Computed values

Compound; Symmetry; Case; Functional; Remark; Result; experiment
Sc2InGaN4; Pmmm; -; r²SCAN; -; "lattice constant a 3.144 Å; lattice constant b 4.529 Å; lattice constant c 6.324 Å"; -
tetragonal PtAgCu₆; P4/mmm, #123; Li at the Ag position, 1-in-4 replacement; r²SCAN; -; "lattice constant a 3.702 Å; lattice constant c 7.341 Å; mean distance from the doped site to its 12 nearest neighbours 2.584 Å; change in volume per atom -1.050 %"; -
hexagonal CaRuO₃; P6₃22, #182; Na at the Ca position, 1-in-6 replacement; HSE06; doubtful: the cells may differ in a second way, such as a distortion that only some of them made, so their differences needn't come from the stated change; density of states within about 0.4 eV of the Fermi level 0.271 states/eV per atom; -
tetragonal ZrTiIr₂Co₂Zn₂; P4̄m2, #115; neutral Ti-on-Ir antisite, 32 atoms per supercell; vdW-DF2; -; "density of states within about 0.4 eV of the Fermi level 0.521 states/eV per atom; spin polarisation near the Fermi level 7.44 %; net spin moment of the cell 1.078 μB; largest spin moment on one atom 0.530 μB"; -
(100) tetragonal Sr₂TiO₃F₂ surface; P4/nmm, #129; film thickness 9.4 Å; HSE12s; -; electron affinity 1.89 eV; -
rhombohedral LaZnPO; R3̄m, #166; Al at the Zn position, 1-in-8 replacement; PBEsol; -; "lattice constant a 4.013 Å; lattice constant c 30.97 Å; mean distance from the doped site to its 4 nearest neighbours 2.398 Å; change in volume per atom 0.367 %"; -
orthorhombic HfTiCrSi₂; Cmmm, #65; -; PBEsol; doubtful: the cell and its end members may not have kept one structure; energy of mixing from Hf2CrSi2 and Ti2CrSi2 in the P4/mbm structure 10.90 meV/atom; -
(010) monoclinic Cu₂SiS₃ surface; Cc, #9; film thickness 16.6 Å; r²SCAN; -; calculated band gap 0.85 eV; bulk Cu2SiS3 (Cc): band gap 2.56 eV (powder)